Calculated properties

DFT-LDA gives B2 CaCd a density of states N(E) averaged over approximately E<sub>F</sub> ± 0.2 eV of 0.617 states/eV per atom, an average electron speed at the Fermi level of 7.062 10⁵ m/s, a Voigt–Reuss–Hill shear modulus of 22.73 GPa, an E<sub>VRH</sub> of 57.68 GPa, a C11 of 56.59 GPa and a C12 of 34.03 GPa.

GGA-PBEsol predicts that rutile-type ruthenia has a density of states N(E) averaged over approximately E<sub>F</sub> ± 0.2 eV of 0.559 states/eV per atom, a Drude plasma energy ħω_p averaged over directions of 3.650 eV, a free-carrier plasma energy in the ab plane of 3.649 eV, an intraband plasma frequency ω<sub>p</sub> (E ∥ c) of 3.652 eV, a directionally averaged resistivity–mean free path product of 11.65 10⁻¹⁶ Ω m² and a resistivity–mean free path product in the basal plane of 11.91 10⁻¹⁶ Ω m². When it is measured, the plasma energy is 5.22 eV (Drude term of Drude-Lorentz fit, bulk) and the plasma energy is 3.16 eV (in the basal plane, for light polarised along a, at 10 K and at room temperature, from optical reflectivity, on a single crystal).